DFT results

## Al2 Co5 Ga3 [R-3m, rhombohedral]
PBE results
calculated electronic band gap: 0.00 eV

## AlGa3O6 [Cm]
PBE results
calculated electronic band gap: 2.42 eV
experiment: Al0.5Ga1.5O3 (alloy, monoclinic beta, C2/m): band gap 5.15 eV (film, XPS energy loss onset)

## Pb2HfTiO6 [R3m]
HSE06 results
calculated electronic band gap: 3.78 eV

## Ag1 K5 Te3 [P-62m, hexagonal]
PBEsol results
calculated electronic band gap: 1.18 eV

## Ca2 O6 Sn1 Ti1 [Pmm2, orthorhombic]
PBE results
calculated electronic band gap: 2.70 eV

## FeCo2Sn3 [Cmmm], +1% uniaxial strain along [100], other dimensions held
PBEsol results
calculated electronic band gap: 0.00 eV

## In1 N2 Y1 [R-3m, rhombohedral], same cell size and shape as ScInN2
PBEsol results
calculated electronic band gap: 1.99 eV

## Nb4 S1 Se7 [P3m1, trigonal], biaxially strained by -3% in the (0001) plane, cell otherwise fixed
PBE+D3(BJ) results
calculated electronic band gap: 0.00 eV

## Li2 Pb1 Si1 [P63/mmc, hexagonal]
LAK results
calculated electronic band gap: 0.00 eV

## SiO2 (silica) [Cc, monoclinic], -3.6% strain along the [010] axis, no transverse cell relaxation
HSE06@PBE results
calculated electronic band gap: 7.62 eV
experiment: unstrained SiO2 (phase not stated): band gap 9.0 eV (indirect)

## TlI (thallium iodide), 2D sheet
PW91 results
calculated electronic band gap: 2.71 eV

## cubic double perovskite strontium zinc tungstate, under 4 GPa pressure
HSE06@PBE results
calculated electronic band gap: 4.83 eV

## Al6 Hf1 O12 Sr1 [C2, monoclinic], biaxially strained by +1.5% in the (001) plane, cell otherwise fixed
HSE06@PBE results
calculated electronic band gap: 5.08 eV

## S1 Se1 W1, 2D sheet, +4% uniaxial strain along the shortest lattice vector, other dimensions fixed
GFN1-xTB (tight binding) results
calculated electronic band gap: 1.78 eV

## Cu1 Sb2 Si1 [P4/mmm, tetragonal]
PBE+SOC results
calculated electronic band gap: 0.00 eV

## Si1 Sn1 [Amm2, orthorhombic]
r2SCAN+rVV10 results
calculated electronic band gap: 0.00 eV

## Bi2 Ca1 Mg2 [P-3m1, trigonal], uniaxial strain ε = -1.5% along [11-20]
GW (G₀W₀@PBEsol) results
calculated electronic band gap: 1.10 eV

## BaMnO2 [R-3m]
PBE results
calculated electronic band gap: 0.20 eV

## Pb2ZrTiO6 (PZT 50/50) [Pmm2, orthorhombic], uniaxial strain ε = -1% along [001]
PBE results
calculated electronic band gap: 2.36 eV

## Nb2 Pd3 Se8 [Pbam, orthorhombic]
PBEsol results
calculated electronic band gap: 0.45 eV

## zinc-blende SiGe
optB88-vdW results
calculated electronic band gap: 0.64 eV
experiment: Si0.5Ge0.5 (alloy, amorphous): optical gap 1.45 eV (film, hydrogenated a-Si,Ge:H, about 50 at.% Ge, glow discharge, Tauc plot)

## RbKTiCl6 [F-43m]
PBE results
calculated electronic band gap: 2.14 eV

## Al1 Ga2 In1 O6 [Cm, monoclinic]
HSE06@PBE results
calculated electronic band gap: 3.99 eV

## Al1 As3 Ga2 [P-4m2, tetragonal], +3% (110) biaxial strain
PBE+D3(BJ) results
calculated electronic band gap: 0.42 eV